vdW-DF run on triclinic CuAs2O6 [P-1, no. 2], -2.4% uniaxial strain along [010], other dimensions held finished: net spin moment = 0.11 μB/atom
r²SCAN+D3(BJ) run on CuAs2O4 [P42/mbc], +0.75% biaxial strain in the (110) plane finished: net spin moment = 0.14 μB/atom; vs observed: CuAs2O4 (P42/mbc): net moment = 0.15 μB/atom (at 1.85 K, by SQUID magnetometry, on randomly oriented crystals)
hybrid DFT (HSE06) run on Pd2CoIn [P4/mmm] finished: net spin moment = 0.48 μB/atom
DFT (LDA) run on trigonal CoAg4Cu5 [P3m1, no. 156] finished: net spin moment = 0.16 μB/atom
DFT (PBEsol) run on orthorhombic MnFe8Pt2Pd [Amm2, no. 38], +4.5% shear strain between [001] and [010] (remark: not the ground state) finished: net spin moment = 2.09 μB/atom
DFT (LDA) run on Fe3Pt2 [P-3m1], on the lattice of Fe3Ni2 finished: net spin moment = 1.71 μB/atom
DFT (r2SCAN) run on triclinic BaLuCr2O6 [P1, no. 1] finished: net spin moment = 0.50 μB/atom
hybrid DFT (HSE06) run on MnFe4Pt3Pd4 [Pmmm], +3% shear strain between [100] and [010] (remark: not the ground state) finished: net spin moment = 1.70 μB/atom
r²SCAN+D3(BJ) run on trigonal TiVHf2S8 [P-3m1, no. 164] finished: net spin moment = 0.08 μB/atom
hybrid DFT (HSE06) run on Ir2CoAl3 [P4/mmm] finished: net spin moment = 0.11 μB/atom
hybrid DFT (HSE06) run on tetragonal Mn3CoFe6Ni6 [I4mm, no. 107], +3% uniaxial strain along [001], other dimensions held finished: net spin moment = 2.22 μB/atom
hybrid DFT (HSE06) run on cubic Cr3Co [Pm-3n, no. 223] finished: net spin moment = 0.74 μB/atom
r²SCAN+D3(BJ) run on monoclinic TaVSe4 [P2/m, no. 10] finished: net spin moment = 0.30 μB/atom
DFT (r2SCAN) run on monoclinic GeCu3O4 [Pc, no. 7], on the lattice of SnCu3O4 finished: net spin moment = 0.13 μB/atom
hybrid DFT (HSE06) run on Co2B [I4/mcm], -0.5% uniaxial strain along [110] (remark: doubtful: the cells may differ in a second way, such as a distortion that only some of them made, so their differences needn't come from the stated change) finished: net spin moment = 0.98 μB/atom; vs observed: unstrained Co2B (I4/mcm): saturation moment per atom = 0.507 μB (printed per 3d atom)
DFT (r2SCAN) run on TiCoIrCu [P4222] finished: net spin moment = 0.28 μB/atom
DFT (PBEsol) run on hexagonal UCo6Ge6 [P6/mmm, no. 191], +1.6% uniaxial strain along [11-20] (remark: doubtful) finished: net spin moment = 0.18 μB/atom
DFT (r2SCAN) run on tetragonal Mn2IrCo2PdAl2 [P-4m2, no. 115] finished: net spin moment = 1.15 μB/atom
r²SCAN+D3(BJ) run on monoclinic C4H12Br4CuN2 [C2/c, no. 15], at 9 GPa finished: net spin moment = 0.04 μB/atom
DFT (r2SCAN) run on MoCrPt6 [P4/mmm], +3% biaxial strain in the (100) plane finished: net spin moment = 0.58 μB/atom
hybrid DFT (HSE06) run on VSnS3Se [Ima2], +2% biaxial strain in the (001) plane (remark: doubtful: the cells may be in different spin or electronic states, so their differences needn't come from the stated change) finished: net spin moment = 0.26 μB/atom
r²SCAN+rVV10 run on monoclinic Fe2I5Br [Cm, no. 8], on the lattice of Ir2I5Br finished: net spin moment = 1.25 μB/atom
SCAN run on trigonal Mn3Fe2Pt [P3m1, no. 156] (remark: not the ground state) finished: net spin moment = 2.93 μB/atom
B1WC run on triclinic NiTa2Cl12 [P-1, no. 2], -3.6% uniaxial strain along [100] finished: net spin moment = 0.13 μB/atom